Computed values

- In3GaSe4 in P3m1, +1.2% [1-100] uniaxial strain: PBE+D3(BJ) lattice parameter a 3.995 angstrom, lattice parameter c 16.55 angstrom, volumetric mass density 5.341 g cm⁻³, ⟨d_NN⟩ 2.617 angstrom, minimum distance from In to its nearest neighbors 2.628 angstrom, d_max from In to its first coordination shell 2.791 angstrom
- HfO2 in P42/nmc, -1% uniaxial strain along [001]: PBEsol average volume per atom 11 Å³/atom [experimental value: unstrained HfO2 (P21/c): volume = 11.53 Å³/atom (diffraction)]
- Zn6S3Se2Te in P4/mmm: PBEsol (remark: doubtful) near-Fermi-level density of states (DOS, window half-width ≈ 0.4 eV) 0.189 states/eV per atom
- RuFe3C4 in R3, (11-20)-plane biaxial strain: -0.75%: LDA strain-induced change in total energy 1.464 meV per atom, half-trace of the in-plane stress tensor (compression negative) -3.585 GPa
- FeCoNi in P3m1, [0001]–[1-100] shear strain: +2.4%: PBE net magnetic moment μ 1.6 μ_B/atom [experimental value: unstrained Fe0.333Co0.333Ni0.333 (alloy, Fm-3m): saturation moment per atom = 1.702 μB (5 K, SQUID magnetometry)]
- cubic perovskite SrSnO3, -1% [111] uniaxial strain: TPSS computed VBM–CBM gap 1.4 eV [experimental value: unstrained SrSnO3 (Pnma): band gap = 3.93 eV]
- In2TeSe in R3m: PBE+D3(BJ) (remark: without LO-TO splitting) highest phonon wavenumber at q = 0 (without LO–TO splitting) 206 1/cm
- PbCdSe2 in R-3m: r2SCAN (remark: without LO-TO splitting) highest phonon wavenumber at q = 0 (without LO–TO splitting) 156 1/cm